Task: estimate the PET-OMat-S (machine-learned potential) result for GaAlAs2 (#156) ((0001) biaxial strain, ε = -1.6%).
Answer: V/N 23.1 Å3/atom

Q: What does vdW-DF give for RbCsGeF6 (#156)?
A: The V/N is 18.4 Å3/atom.

Task: estimate the r2SCAN result for GaAl7P8 (#6).
Answer: V/N 20.5 Å3/atom

Q: What does r2SCAN+D3(BJ) give for ZnAl2SiO6 (I4/m)?
A: The V/N is 10.0 Å3/atom.

Task: estimate the PET-OMat-S (machine-learned potential) result for CoFe4 (#69).
Answer: V/N 11.5 Å3/atom

Task: estimate the PBE result for WRuIr2 (#25) (under uniaxial strain of +1% in the [001] direction).
Answer: V/N 14.6 Å3/atom

Task: estimate the PBE result for TiZrC2 (#123).
Answer: V/N 11.7 Å3/atom

Task: estimate the MACE-MPA-0 (machine-learned potential) result for SiSn (#221).
Answer: V/N 21.4 Å3/atom

Q: What does PW91 give for Sr2Pt5Cd5 (#187)?
A: The V/N is 21.4 Å3/atom.

Q: What does PBE give for Zn4P2S (#123)?
A: The V/N is 18.1 Å3/atom.

Q: What does MACE-MPA-0 (machine-learned potential) give for La4Y2O9 (#146) ((0001) biaxial strain, ε = -0.5%)?
A: The V/N is 15.6 Å3/atom.

Task: estimate the rigid-ion Morse (force field) result for SnGe2SiO8 (#35).
Answer: V/N 9.7 Å3/atom

Task: estimate the PET-OMat-S (machine-learned potential) result for Ni5Te8 (C2/m).
Answer: V/N 21.5 Å3/atom

Task: estimate the PBE result for Co4Pt2TiNiAl8 (#44) ((001) biaxial strain, ε = +1%).
Answer: V/N 13.3 Å3/atom

Task: estimate the optB88-vdW result for LaAu3SiAl (#10).
Answer: V/N 20.2 Å3/atom

Q: What does LDA give for Eu4Ag3InAs4 (#187)?
A: The V/N is 22.1 Å3/atom.

Task: estimate the PBEsol result for niobium nitride (#225).
Answer: V/N 10.4 Å3/atom
Experimentally, it has a volume of 10.47 Å³/atom (diffraction).

Q: What does PBEsol give for La2NiSiS6 (#123)?
A: The V/N is 18.5 Å3/atom.

Q: What does PBE+D3(BJ) give for V3ReS8 (P-6m2) (at 0.5 GPa)?
A: The V/N is 16.3 Å3/atom.

Q: What does PBE+D3 give for KRbAu2O4 (#38) ((001) biaxial strain, ε = -1%) (remark: doubtful: it relaxed to a cell whose proportions differ from the given one's by over 8%)?
A: The V/N is 19.7 Å3/atom.

Task: estimate the PBEsol result for InSc2N3 (#156).
Answer: V/N 14.6 Å3/atom

Task: estimate the PBE result for In4P3N (#215).
Answer: V/N 23.4 Å3/atom

Q: What does LDA give for hexagonal-diamond germanium?
A: The V/N is 22.2 Å3/atom.
In the lab, Ge (Fd-3m) shows a volume of 22.63 Å³/atom (298 K, diffraction).

Task: estimate the PBE+U result for Li2AgVO4 (#31).
Answer: V/N 12.5 Å3/atom

Q: What does CHGNet 0.3.0 (machine-learned potential) give for 4H-silicon carbide (#186) (10 GPa)?
A: The V/N is 10.0 Å3/atom.
When SiC (R3m) at ambient pressure is measured, the volume is 10.33 Å³/atom (diffraction).

Q: What does r2SCAN give for B20 CoSi (P213)?
A: The V/N is 10.5 Å3/atom.

Task: estimate the PBE result for Cd6SSe5 (#10).
Answer: V/N 23.3 Å3/atom

Task: estimate the PBEsol result for ThCr2Si2-type BaNi2As2 (under uniaxial strain of +1.2% in the [110] direction).
Answer: V/N 19.3 Å3/atom

Task: estimate the PET-OMat-S (machine-learned potential) result for AlNO4 (#82).
Answer: V/N 11.4 Å3/atom

Task: estimate the SevenNet-l3i5 (machine-learned potential) result for SrPtZn (Ima2) (-1.6% biaxial strain in the (001) plane).
Answer: V/N 22.3 Å3/atom

Q: What does PBE give for Sc2SrSnO6 (R3)?
A: The V/N is 13.3 Å3/atom.

Task: estimate the PBE result for VTaSe4 (#65) (under uniaxial strain of -0.75% in the [001] direction).
Answer: V/N 22.8 Å3/atom